First-principles data

Co2TaGe (P6_3/mmc, no. 194) by r2SCAN -> ΔHf -0.25 eV/atom
Ag2FeSbC2O4F12 (Cm, no. 8) by r2SCAN+rVV10 -> crystallographic density Dx 3.38 g cm⁻³, ΔE vs. competing phases 62 meV per atom, cohesive energy Ec 4.21 eV/atom
LaSc3O6 (P6_3/m, no. 176) by r2SCAN -> ΔHf -3.75 eV/atom
Ca3Zn2S5 (P3m1, no. 156) by r2SCAN -> atomic volume 22.1 Å^3/atom
Sc2Ge (Pnma, no. 62) by r2SCAN -> max. atomic moment 0.51 μB, magnetization 0.35 T, abs(P(EF)) 2 %, magnetic energy difference ΔE = E_other − EFM (lowest-energy other order) 33 meV per magnetic atom
ZnAl2SnO5 (P2_1, no. 4) by r2SCAN+rVV10 -> atomic volume 13.5 Å^3/atom
MnFeSi5 (Cmcm, no. 63) by r2SCAN -> atomic volume 13.1 Å^3/atom
Mn3GeC (Cmcm, no. 63) by r2SCAN -> crystallographic density Dx 7.01 g cm⁻³, ΔE vs. competing phases -18 meV per atom, cohesive energy Ec 4.39 eV/atom, density of states at the Fermi energy 0.37 per eV per atom
LuMnF6 (I4/mmm, no. 139) by a test of r2SCAN+U's magnetic order (no splitting calculated) (remark: not an altermagnet) -> HSE06 mean altermagnetic band splitting 0.000 eV
FePd7Be8 (Pm-3m, no. 221) by r2SCAN -> ΔHf -0.50 eV/atom
CrTa2O7 (I-4m2, no. 119) by r2SCAN (remark: the magnetic order is undecided) -> magnetic moment per atom 0.20 μB per atom
calcium selenite (R3c, no. 161) by HSE06 -> calculated minimum vertical gap between the valence and conduction bands 4.83 eV
ScSiCN (P6_3mc, no. 186) by r2SCAN -> atomic volume 11.2 Å^3/atom
La2Pu3 (I4/mmm) by r2SCAN+rVV10 -> calculated Eg 0.00 eV
Au2HfS3 (P1, no. 1) by r2SCAN+rVV10 -> crystallographic density Dx 8.67 g cm⁻³, ΔE vs. competing phases 39 meV per atom, cohesive energy Ec 4.82 eV/atom, density of states at the Fermi energy 0.09 per eV per atom
Sc5Ir2Bi (I4/mcm, no. 140) by the RPA on formation and cohesion (on r2SCAN's orbitals) -> RPA formation energy -0.74 eV/atom, E_coh (RPA) 5.33 eV/atom
Ti2Ni4P3 (Pnma, no. 62) by r2SCAN+rVV10 -> ΔE vs. competing phases 18 meV per atom, cohesive energy Ec 5.39 eV/atom, density of states at the Fermi energy 0.59 per eV per atom
Hf3O5 (P-1, no. 2) by r2SCAN -> crystallographic density Dx 10.46 g cm⁻³, ΔE vs. competing phases 69 meV per atom, density of states at the Fermi energy 0.00 per eV per atom
ZnAl2Se4 (P3m1) by r2SCAN -> atomic volume 23.2 Å^3/atom; vs experiment: ZnAl2Se4 (I-4): volume 23.58 Å³/atom (diffraction)
TaVS2 (P6_3/mmc, no. 194) by r2SCAN+rVV10 -> crystallographic density Dx 8.26 g cm⁻³, ΔE vs. competing phases 165 meV per atom, cohesive energy Ec 5.92 eV/atom, density of states at the Fermi energy 0.53 per eV per atom
V2SiSe5 (Cm, no. 8) by r2SCAN+rVV10 -> ΔHf -0.78 eV/atom
LiCa6Ni3O12 (R-3, no. 148) by r2SCAN -> atomic volume 11.1 Å^3/atom
Sr3Er2Ru12O36 (P-3m1, no. 164), transition: Néel by r2SCAN fit to orders -> MFA antiferromagnetic transition temperature T_N by energy-mapping analysis 913 K, Curie–Weiss temperature ΘCW from exchange parameters fitted to magnetic orderings -1056 K, spin-wave bandwidth from exchange constants fitted to magnetic orderings 162 meV, magnon velocity from energy mapping 46.1 km s⁻¹
Cu3VS3 (P1, no. 1) by r2SCAN+rVV10 -> crystallographic density Dx 4.93 g cm⁻³, ΔE vs. competing phases 132 meV per atom, cohesive energy Ec 4.33 eV/atom, density of states at the Fermi energy 0.18 per eV per atom